Ge2Si5C in Amm2, no. 38, neutral vacant silicon site (site 3 of 4), calculated in a cell of 32 atoms | r2SCAN | average outward movement of the atoms coordinating the defect site: -0.504 Å | largest host-atom relaxation distance: 0.547 Å
RuInI6 (ruthenium indium iodide) in C2, no. 5 | BEEF-vdW | magnetic moment: 0.12 μ_B/atom
Ca2Mg3In2 in P-1 | HSE06 | calculated band gap: 0.00 eV
BaH2TeO2F4 in Pmn21 | HSE06 | cell length a: 8.338 Å | lattice constant b: 7.138 Å | cell parameter along the c axis: 4.719 Å | ρ: 4.433 g/cm³ | nearest-neighbor distance averaged over all atoms: 1.709 Å | smallest interatomic separation: 0.974 Å [expt.: a = 7.501, b = 8.652, c = 4.214 Å (300 K, X-ray diffraction, on the paper's own axes)]
BaSrSiO4 in P2_1/m, no. 11, neutral vacant strontium site, calculated in a cell of 28 atoms | LDA | total spin magnetic moment of the cell: 2 μ_B | maximum spin magnetic moment on a single atom: 0.541 μ_B
Ga2Se2Te in Cc, neutral Te-on-Ga antisite (next to 3 Se and 1 Te), 40-atom cell, from the pure elements | r2SCAN (remark: doubtful: it includes the strain energy of another functional's geometry) | formation enthalpy: 2.92 eV
Cu3Sc2InO6 (copper scandium indium oxide) in C2/m, no. 12 | HSE06 | volume: 13.1 A^3/atom
WVO4 (tungsten vanadium oxide) in Pbcn, no. 60 | MACE-MPA-0 (machine-learned potential) (remark: not the ground state) | lowest optical phonon frequency at Γ (imaginary shown as negative): -194.5 cm^-1
zircon-type LuCrO4, (110)-oriented surface, film thickness 7.4 Å | HSE06 | magnetic moment: 0.17 μ_B/atom
FeNiGe in P63/mmc | r2SCAN (remark: not the ground state) | magnetic moment: 0.94 μ_B/atom
Ni3Si4 (nickel silicide) in C2/m, no. 12 | MS-PBEl | DOS within ~0.4 eV of E_F: 0.309 states/eV per atom
FeCo6Ga5 in Cmmm, (010) surface, 18.1 Å film | PBEsol | maximum spin magnetic moment on a single atom: 2.810 μ_B
BaSr5TiO8 (barium strontium titanium oxide) in P1, no. 1, near pair | WC (remark: doubtful: it includes the strain energy of another functional's geometry) | defect pairing energy (negative when pairing is favourable): -0.112 eV
Ti2NbMo3N6 in R3, W substituting for Ti (site 1 of 2), 1 in 8 | vdW-DF3-opt2 (remark: doubtful: it includes the strain energy of another functional's geometry) | substitutional energy: 2.66 eV
Pd2Cu3Ga8 in Cmmm, (010) surface, 18.4 Å film | optPBE-vdW | calculated band gap: 0.00 eV
intermetallic MgLa3Al2 in P-3m1, no. 164, substitutional zirconium on the lanthanum site (next to 4 Al and 4 Mg), on 1 of 18 sublattice sites | r2SCAN | DOS within ~0.4 eV of E_F: 0.656 states/eV per atom